- LaBCO (space group No. 47), under biaxial strain of +1.5% in the (001) plane: GGA-PBE lattice constant a 3.971 Å, lattice constant b 4.044 Å, lattice constant c 11.78 Å, density 6.289 g/cm³, mean distance to the nearest neighbour 2.150 Å, shortest distance from Cu to its first shell of neighbours 1.869 Å [experiment: Ba2LaCu3O7 (Pmmm): a = 3.897, b = 3.934, c = 11.791 Å (X-ray powder diffraction, on the paper's own axes)]
- ordered GeS₀.₅Se₀.₅ (space group No. 38): rev-vdW-DF2 lattice constant a 3.965 Å, lattice constant b 3.951 Å, lattice constant c 11.03 Å, density 4.925 g/cm³, mean distance to the nearest neighbour 2.457 Å, shortest distance from Ge to another atom 2.384 Å